DFT results

HSE run on Bi2Te3O10 (C2/c) finished: calculated smallest direct gap = 4.088 eV
r²SCAN run on NiPdRb2H6 (P-3m1) finished: shear modulus (Hill average) = 13.66 GPa, Young's modulus (Hill average) = 35.30 GPa, elastic constant C11 = 38.67 GPa, elastic constant C12 = 14.61 GPa, elastic constant C13 = 6.89 GPa
r²SCAN run on cupric molybdate-III, (001) in-plane biaxial strain of -2% finished: calculated band gap = 0.56 eV
DD-PBE0 run on AlNa2H5 (P4/mmm), +3.6% equibiaxial strain in (110), other strain components zero finished: onset of strong absorption (10 per μm) = 7.007 eV, reflectance at 589 nm = 5.423 %, refractive index at 589 nm = 1.607, extinction coefficient at 589 nm = 0.000, refractive index at 193 nm = 2.022, extinction coefficient at 193 nm = 0.026
r2SCAN+SOC run on W3Ta5N6 (C2/m) finished: density of states within about 0.4 eV of the Fermi level = 0.379 states/eV per atom
SevenNet-l3i5 (machine-learned potential) run on Al5NiRhRu3 (P4mm) finished: bulk modulus = 191 GPa
PET-OMAD-S+D3(BJ) (machine-learned potential) run on C14H9I (Pnma), at 3 GPa (remark: doubtful: it relaxed to a cell whose proportions differ from the given one's by over 8%; without LO-TO splitting) finished: highest zone-center phonon = 3112 cm-1
GGA-PBEsol run on InPd4Cu (Cmmm) finished: density of states within about 0.2 eV of the Fermi level = 0.438 states/eV per atom, shear modulus (Hill average) = 54.73 GPa, Young's modulus (Hill average) = 148.8 GPa, Poisson's ratio (Hill average) = 0.359, longitudinal speed of sound in a polycrystal = 4.691 km/s, transverse speed of sound in a polycrystal = 2.199 km/s
SevenNet-l3i5 (machine-learned potential) run on AuAg3LaSi2 (Amm2) finished: volume = 19.6 Å³/atom
DFT-LDA run on trilithium tantalate (Pmn21) finished: calculated band gap = 5.26 eV [observed: Li3TaO4 (alloy, Fm-3m): band gap = 4.65 eV]
TPSS run on NbHfO4 (P-421m) (remark: doubtful: it includes the strain energy of another functional's geometry) finished: formation energy = -2.90 eV/atom
GGA-PBEsol run on CoRu2Mn (I4/mmm) (remark: not the ground state) finished: density of states within about 0.2 eV of the Fermi level = 1.208 states/eV per atom, mean Fermi velocity = 3.943 10⁵ m/s, spin polarisation near the Fermi level = 2.74 %, shear modulus (Hill average) = 173.7 GPa, Young's modulus (Hill average) = 433.1 GPa, elastic constant C11 = 458.4 GPa